{"formula": "Ga1 In5 Se6", "sg": "Cm, no. 8", "case": "sheet, 1 layer", "xc": "HSE06@PBE", "calculated band-gap energy [eV]": 2.36}
{"formula": "YNbO4", "sg": "P2/c", "experiment": "YNbO4 (C2/c): optical gap = 4.4 eV (at an unstated temperature, from Tauc plots of transmittance, on a single crystal)", "xc": "HSE06@PBE", "calculated band-gap energy [eV]": 5.39}
{"formula": "θ-Al2Cu", "sg": "I4/mcm, no. 140", "experiment": "band gap = 0 eV (Al2Cu type, a metal, no gap)", "xc": "r2SCAN+D3(BJ)", "calculated band-gap energy [eV]": 0.00}
{"formula": "diamond-cubic Ge", "sg": "Fd-3m", "case": "(001) surface, 13.0 Å film, hydrogen-capped", "xc": "HSE06", "calculated band-gap energy [eV]": 1.41}
{"formula": "SiCO4", "sg": "C2221", "xc": "HSE06@PBE", "calculated band-gap energy [eV]": 8.58}
{"formula": "(010)-oriented brookite TiO2 surface", "case": "13.9 Å film", "experiment": "bulk TiO2 (brookite, Pbca): band gap = 3.0 eV", "xc": "LDA", "calculated band-gap energy [eV]": 2.27}
{"formula": "(110)-oriented Ba2 Mo1 O6 Zn1 surface", "sg": "Fm-3m, no. 225", "case": "8.7 Å film", "xc": "WC", "calculated band-gap energy [eV]": 1.56}
{"formula": "In2 S1 Se1", "sg": "R3m, no. 160", "xc": "r2SCAN+rVV10", "calculated band-gap energy [eV]": 0.88}